Formula & Symmetry & System & Method & Remark & Result & measured \\
\hline
Mg5Zn & R32 & (10-10) surface, 4.6 Å film & DFT (PBEsol) & - & work function φ 3.56 eV & - \\
CaYCuTe$_3$ & P2$_1$/m & (010) face, thickness t = 8.4 Å & BLYP & - & electron affinity (EA) 3.05 eV & - \\
BeHg4Se5 & I-4 & - & DFT (PBEsol) & - & Hill shear modulus 18.64 GPa; Young's modulus (Voigt–Reuss–Hill average) 50.31 GPa; stiffness matrix element C11 74.77 GPa; stiffness matrix element C12 42.26 GPa; stiffness matrix element C13 48.66 GPa & - \\
Mg6ZnIn2 & P-62m & (10-10) surface, 21.0 Å film & r2SCAN meta-GGA & - & mean nearest-neighbour distance 2.883 Å; height difference between the highest and lowest nuclei in the film 19.02 Å; minimum nearest-neighbour distance 2.759 Å & - \\
Y5CN4 & R-3m & (11-20) surface, 6.9 Å film & HISS & doubtful & calculated VBM–CBM gap 0.92 eV & - \\
VNCl4 & P-1 & C substituting for N, 1 in 6 & r2SCAN+D3(BJ) & - & unit cell dimension a 5.911 Å; b lattice parameter 7.037 Å; cell parameter along the c axis 7.647 Å; average nearest-neighbor distance at the 2-coordinate dopant site 1.676 Å; ΔV/V (per-atom volumes) 0.208 % & - \\
Mg$_3$MnO$_4$ & I4/mmm & (100) face, thickness t = 4.3 Å & SevenNet-0 (machine-learned potential) & not the ground state & specific surface energy 0.75 J m-2 & - \\
La$_6$As$_2$SeS$_3$ & C2/m & neutral S on the As site ($\mathrm{S_{As}}$), supercell size: 36 atoms, reference: pure elements & DFT-LDA & doubtful: it includes the strain energy of another functional's geometry & ΔE$_f$ -1.14 eV & - \\
LaIr$_2$Al$_3$ & P6/mmm & La-site Y ($\mathrm{Y_{La}}$), 1 out of 6 & optB88-vdW & - & density of electronic states g(E) within roughly 0.4 eV on either side of the Fermi level 0.560 states/eV per atom & - \\
La$_6$RhCo & R$\bar{3}$ & - & HSE06 hybrid DFT & - & calculated VBM–CBM gap 0.00 eV & - \\
CsCo2S2 & I4/mmm & - & DFT (PBEsol) & - & density of electronic states g(E) within roughly 0.2 eV on either side of the Fermi level 0.782 states/eV per atom; spin polarization near the Fermi level 41.27 %; maximum spin magnetic moment on a single atom 0.701 μ_B & - \\
SrSnGeO$_5$ & C2/c & - & r2SCAN-L & - & calculated max. energy gap near E$_F$ 2.881 eV; calculated E$_{gap}$ (HOMO-LUMO) 2.881 eV & - \\
TeSe$_2$ & R$\bar{3}$m & freestanding sheet, 2L & HSE06+D3 & - & mean nearest-neighbour distance 2.790 Å; vertical distance between the top and bottom atoms 9.572 Å; average layer-to-layer distance 6.296 Å & - \\
CsVP$_2$S$_7$ & C2 & - & DFT (PBEsol) & - & calculated VBM–CBM gap 0.00 eV & - \\
CaIrO3 & R-3 & (0001) surface, 19.4 Å film & DFT (PBEsol) & - & calculated VBM–CBM gap 0.00 eV & bulk CaIrO3 (post-perovskite, Cmcm): band gap 0.34 eV (resistivity) \\
Hg$_3$Zn$_3$SeTe$_5$ & Pm & Hg-site Au ($\mathrm{Au_{Hg}}$) (site 3 of 3), 1 out of 6 & SevenNet-0+D3(BJ) (machine-learned potential) & - & substitutional energy 0.13 eV & - \\
Ag$_2$InAsSe$_4$ & Aem2 & - & HSE06 hybrid DFT & - & calculated VBM–CBM gap 1.82 eV & - \\
TaCoTe2 & P21/c & sheet, 1 layer & r2SCAN+D3(BJ) & - & density of electronic states g(E) within roughly 0.2 eV on either side of the Fermi level 0.427 states/eV per atom & - \\
calcium titanate-type magnesium aluminate & - & Mg-site Nb ($\mathrm{Nb_{Mg}}$), 1 out of 10 & HSE06 hybrid DFT & - & calculated max. energy gap near E$_F$ 4.692 eV; calculated E$_{gap}$ (HOMO-LUMO) 1.588 eV; cell spin magnetic moment 1 μ_B; maximum spin magnetic moment on a single atom 0.594 μ_B & - \\
Hf$_2$GaN & P6$_3$/mmc & - & r2SCAN meta-GGA & - & unit cell dimension a 3.204 Å; cell parameter along the c axis 13.84 Å & - \\
BiSO$_3$F & P2$_1$/m & (010) face, thickness t = 7.1 Å & r2SCAN meta-GGA & - & electron affinity (EA) 2.88 eV & - \\
Hf4ZrS4Se6 & Cm & sheet, 2 layers & optB88-vdW & - & electron affinity (EA) 5.34 eV & - \\
Na$_4$Lu$_4$SeS$_7$ & R3m & - & DFT (PBEsol) & - & orientationally averaged effective hole mass (harmonic average) 0.460 m₀; energy relative to the composition-weighted average of NaLuSe$_2$ and NaLuS$_2$ in their R$\bar{3}$m forms 3.503 meV per atom & - \\
BaPbCl$_4$ & P4/mmm & (101) face, thickness t = 16.3 Å & HSE06 hybrid DFT & - & IP 7.71 eV & - \\
Cs2WO2F4 & C2/m & (010) surface, 12.3 Å film & r2SCAN+rVV10 & doubtful: it includes the strain energy of another functional's geometry & specific surface energy 0.29 J m-2 & - \\
Sr$_2$Rh$_2$Ga$_3$ & C2/m & Rh-site Ni ($\mathrm{Ni_{Rh}}$), 1 out of 8 & r2SCAN meta-GGA & doubtful: the cells may differ in a second way, such as a distortion that only some of them made, so their differences needn't come from the stated change & density of electronic states g(E) within roughly 0.4 eV on either side of the Fermi level 0.410 states/eV per atom & - \\
Ti$_4$MoNi & P4/mmm & - & r2SCAN meta-GGA & - & density of electronic states g(E) within roughly 0.4 eV on either side of the Fermi level 1.336 states/eV per atom & - \\
NbMo$_3$Fe$_8$ & P3m1 & Fe-site Ni ($\mathrm{Ni_{Fe}}$) (site 4 of 4), 1 out of 24 & DFT (PBEsol) & doubtful & substitutional energy 0.19 eV & - \\
Zn$_2$Sn$_2$GeO$_8$ & C2/m & (100) face, thickness t = 15.6 Å & HSE06@PBE & - & calculated smallest direct gap 3.624 eV & - \\
Sn$_4$S$_3$Se$_4$Te & R3m & neutral Se self-interstitial ($\mathrm{Se_{i}}$), supercell size: 24 atoms, reference: pure elements & r2SCAN+SOC & doubtful: it includes the strain energy of another functional's geometry & ΔE$_f$ 1.57 eV & - \\
LaYSbBi & R3m & - & r2SCAN meta-GGA & - & density of electronic states g(E) within roughly 0.4 eV on either side of the Fermi level 0.130 states/eV per atom & - \\
fluorite-type PtIn$_2$ & - & Pt-site W ($\mathrm{W_{Pt}}$), 1 out of 8 & HSE06 hybrid DFT & - & density of electronic states g(E) within roughly 0.4 eV on either side of the Fermi level 0.376 states/eV per atom & - \\